Formula, Symmetry, System, Theory, Remark, Result, experiment
tetragonal Ba2F2ClI, No. 99, uniaxially strained by -1% along [110], PBEsol, -, a-axis length 4.385 angstrom; length of lattice vector c 8.139 angstrom; mass density 5.040 g/cm3; mean nearest-neighbor separation 2.859 angstrom; shortest I nearest-neighbour distance 3.515 angstrom; longest I bond length in the first coordination shell 4.585 angstrom, -
CsTlPtCl3Br3, R3m, -, LDA, -, Hill shear modulus 11.88 GPa; E_Hill 30.52 GPa; elastic constant C11 42.12 GPa; elastic constant C12 16.68 GPa; elastic constant C13 12.72 GPa, -
cubic CaB6, No. 221, -, AM05, -, V/N 10 A^3/atom, volume 10.17 Å³/atom (diffraction)
Ta2Nb3N5, C2/m, at 4 GPa, AM05, -, electronic density of states near the Fermi level (within about 0.2 eV) 0.388 states/eV per atom, -
rhombohedral ZrMnO3, No. 161, -3% isotropic strain within the (0001) plane, rigid-ion Morse (force field), -, E_strain 19.02 meV atom⁻¹; mean in-plane stress (negative in compression) -8.364 GPa, -
monoclinic Ta2O4Te, No. 12, at 6 gigapascals, PBEsol, -, V/N 16 A^3/atom, -
Nb4P2O, P-6m2, -, r2SCAN, -, V/N 16 A^3/atom, -
cubic TiSrO3, -, +0.8% isotropic strain within the (001) plane, LDA, without LO-TO splitting, highest phonon wavenumber at q = 0 (without LO–TO splitting) 561 1/cm, "unstrained TiSrO3 (cubic perovskite, Pm-3m): highest zone-centre phonon 544 cm⁻¹ (single crystal, 300 K, infrared ellipsometry)"